Na2CuNiCl6 [P21/c] by r2SCAN+rVV10 -> calculated band gap 0.64 eV
Cs2RbYF6 [C2/c] by r²SCAN -> volume 24.2 Å³ per atom [experimental value: Cs2RbYF6 (Fm-3m): volume = 22.29 Å³/atom (diffraction)]
Mg3Rh [P-1] by r²SCAN -> calculated band gap 0.00 eV
VFe2Rh [F-43m] by r²SCAN -> formation energy -0.14 eV per atom